anhydrous copper nitroprusside (FeCuC$_5$N$_6$O) (-2.4% equibiaxial strain in (001)) was studied in HSE06 (remark: without LO-TO splitting), where its highest zone-center phonon equals 2387 cm-1.
Within PBEsol, CaGa2SiP2N2 in Fmm2 is found to have a bulk modulus of 102 GPa.
Within PET-MAD-S 1.6 (machine-learned potential), Mo$_4$AlSiN$_2$ in P$\bar{6}$m2 is found to have a volume of 12.4 Å³/atom.
RbPbTlBr$_6$ in P312 (+1.5% equibiaxial strain in (11$\bar{2}$0)) was studied in GW (G0W0 from r2SCAN), where its calculated smallest direct gap equals 3.633 eV.
Within HSE06+BSE, Na4OBrI in I4mm is found to have a binding energy of the lowest direct exciton of 0.634 eV, an energy of the lowest bright exciton of 2.906 eV and a refractive index at 589 nm with excitons of 1.959.
Within r2SCAN, MnCu$_8$ in I4/mmm (in the MnPt$_8$ lattice) (remark: without LO-TO splitting) is found to have a highest zone-center phonon of 133 cm-1.
ScVSi in P4/nmm was studied in PBEsol, where its volume equals 16.1 Å³/atom.
ordered Sc$_{0.5}$Ga$_{0.5}$N in R3m was studied in HSE06, where its calculated smallest direct gap equals 3.321 eV.
SnAs$_3$ in Pmm2 was studied in PET-MAD-S 1.6 (machine-learned potential), where its highest zone-centre vibration of the computed cell equals 215.4 cm⁻¹.
Within r2SCAN, Mn$_2$CoGe in F$\bar{4}$3m (uniaxially strained by -0.75% along [001]) is found to have a density of 7.612 g/cm³, a mean distance to the nearest neighbour of 2.577 Å, a shortest distance from Mn to its first shell of neighbours of 2.577 Å, a longest distance from Mn to its first shell of neighbours of 2.577 Å and a mean transverse strain of 0.364 %.
CdZn$_5$O$_6$ in P3m1 was studied in PBEsol (remark: without LO-TO splitting), where its highest zone-center phonon equals 562 cm-1.
ordered Mg$_{0.2}$Cd$_{0.2}$Zn$_{0.6}$S in R3m (+2% biaxial strain in (0001), no Poisson relaxation) was studied in r2SCAN (remark: without LO-TO splitting), where its highest zone-center phonon equals 380 cm-1.
ScZrRuCo in P4mm was studied in PET-OMat-S (machine-learned potential), where its lowest optical phonon at the zone centre (negative if imaginary) equals 120.4 cm⁻¹.
Within r2SCAN+rVV10, PdSeO3 in P21/m (-2.4% biaxial strain in the (001) plane) (remark: doubtful: the result may have an error that comes from the set-up or the analysis) is found to have a strain normal to the (001) plane of 3.498 %.
Al$_2$Te$_3$ in Cc (under 1.5 GPa pressure) was studied in r2SCAN (remark: without LO-TO splitting), where its highest zone-center phonon equals 367 cm-1.
SrMn2Cl6 in P-31m was studied in PBEsol, where its hole mass (harmonic mean over directions) equals 2.037 m_e, its shear modulus (Hill average) equals 13.28 GPa, its Young's modulus (Hill average) equals 35.55 GPa, its elastic constant C11 equals 60.19 GPa, its elastic constant C12 equals 31.95 GPa and its elastic constant C13 equals 27.59 GPa.
Within PBEsol, NaLiCdI$_4$ in P2/m is found to have a mean electronic relative permittivity of 4.348 and a long-wavelength refractive index (mean over directions) of 2.085.
TiSi$_4$C$_5$ in I$\bar{4}$ (+1.2% equibiaxial strain in (001)) was studied in PET-MAD-S 1.6 (machine-learned potential), where its volume equals 11.0 Å³/atom.
1T-HfSe$_2$ in P$\bar{3}$m1 (under 2 GPa pressure) was studied in rev-vdW-DF2, where its volume equals 23.6 Å³/atom.
BaPtF$_6$ in R$\bar{3}$m was studied in r2SCAN (remark: without LO-TO splitting), where its highest zone-center phonon equals 606 cm-1.
Ta$_2$Nb$_3$CN$_4$ in P3m1 was studied in r2SCAN+D3(BJ), where its volume equals 10.8 Å³/atom.
In experiments on CdS (F-43m), the volume is 24.81 Å³/atom (diffraction). Within LDA, zinc-blende CdS in F-43m is found to have a volume of 24.4 Å³/atom.
HgPb$_2$Br$_4$ in C2/m was studied in vdW-DF3-opt2, where its formation energy equals -0.94 eV/atom.
Within LC-ωPBE, LaCu$_2$BiO$_2$Se$_2$ in P4mm (+0.5% equibiaxial strain in (100)) is found to have a calculated smallest direct gap of 5.423 eV.